Calculated properties

As measured, unstrained Pt3Ag (Pm-3m) has a volume of 14.83 Å³/atom (diffraction). GGA-PBEsol predicts that L12 Pt3Ag in Pm-3m (biaxially strained by +0.5% in the (110) plane) has a V/N of 15.4 Å^3/atom.
PBE+D3(BJ) gives defect chalcopyrite HgGa2S4 a direction-averaged hole mass m_h (harmonic mean) of 0.400 m_0.